[r²SCAN] SmSnF7 (samarium tin fluoride) (space group P21/c): volume per atom = 15.2 Å^3/atom
[r²SCAN] Ti3Rh4As4 (titanium rhodium arsenide) (space group Pm): volume per atom = 16.1 Å^3/atom
[r²SCAN] PbZrSiO5 (space group C2/c): volume per atom = 13.8 Å^3/atom
[r²SCAN+rVV10] CsAuBr2 (space group R-3m): volume per atom = 54.2 Å^3/atom
[r²SCAN] ScNb (space group P21/m): volume per atom = 20.7 Å^3/atom
[r²SCAN] SrIr2Sb2 (strontium iridium antimonide) (space group C2/m): volume per atom = 23.4 Å^3/atom
[r²SCAN] HfPdCu2 intermetallic (space group Pmmn): volume per atom = 14.6 Å^3/atom
[r²SCAN+rVV10] Na3LaPa2Te6 (sodium lanthanum protactinium telluride) (space group C2/m): volume per atom = 32.5 Å^3/atom
[r²SCAN+rVV10] C6H5OF (space group P21): volume per atom = 9.2 Å^3/atom
[r²SCAN] RbNa2GeF8 (space group P2/m): volume per atom = 15.1 Å^3/atom
[r²SCAN+rVV10] CaPmCuSe3 (calcium promethium copper selenide) (space group P21/m): volume per atom = 24.6 Å^3/atom
[r²SCAN] Ca4Pt4Si3 (calcium platinum silicide) (space group C2/c): volume per atom = 19.8 Å^3/atom
[r²SCAN+rVV10] Y8NTe4Se3 (space group R-3m): volume per atom = 25.1 Å^3/atom
[r²SCAN+rVV10] Tl2CS3 (space group C2/c): volume per atom = 23.7 Å^3/atom
[r²SCAN] Sr3Au4Zn7 intermetallic (space group C2/m): volume per atom = 20.7 Å^3/atom
[r²SCAN+rVV10] C18H10Cl2N2O2 (space group P-1): volume per atom = 10.2 Å^3/atom [measured: volume = 11.19 Å³/atom (293 K, diffraction)]
[r²SCAN] ordered Nb3In0.75Al0.25 (space group Pmmm): volume per atom = 18.4 Å^3/atom
[r²SCAN+rVV10] CaMo6Te8 (calcium molybdenum telluride) (space group R-3): volume per atom = 24.9 Å^3/atom
[r²SCAN] Cr2PdPt9 intermetallic (space group P4/mmm): volume per atom = 14.9 Å^3/atom
[r²SCAN] Li3BiO4 (lithium bismuth oxide) (space group P42/mnm): volume per atom = 10.0 Å^3/atom
[r²SCAN+U+rVV10] NH4Fe3(SO4)2(OH)6 (space group C2): volume per atom = 8.9 Å^3/atom
[r²SCAN] ZrNiZn2 intermetallic (space group Cmcm): volume per atom = 15.0 Å^3/atom
[r²SCAN] Ti7Nb3Ga3Sb3 (titanium niobium gallium antimonide) (space group P-62m): volume per atom = 17.6 Å^3/atom
[r²SCAN] BeAl2S4 (beryllium aluminum sulfide) (space group I-42m): volume per atom = 19.2 Å^3/atom
[r²SCAN+U] LiAgMnCl4 (lithium silver manganese chloride) (space group Imma): volume per atom = 22.4 Å^3/atom
[r²SCAN] Y2Ta2C3 (space group C2/m): volume per atom = 15.7 Å^3/atom
[r²SCAN+rVV10] CaSn2S5 (calcium tin sulfide) (space group P-1): volume per atom = 24.2 Å^3/atom
[r²SCAN] CrPd6Te2 (chromium palladium telluride) (space group I4mm): volume per atom = 18.4 Å^3/atom
[r²SCAN] La2Pt6P3 (space group I41/amd): volume per atom = 18.2 Å^3/atom
[r²SCAN] Mg2NiPt intermetallic (space group Cmmm): volume per atom = 14.7 Å^3/atom
[r²SCAN] CaPd5Au6 intermetallic (space group Cmmm): volume per atom = 16.9 Å^3/atom
[r²SCAN+rVV10] CsLuTe2 (cesium lutetium telluride) (space group P63/mmc): volume per atom = 37.3 Å^3/atom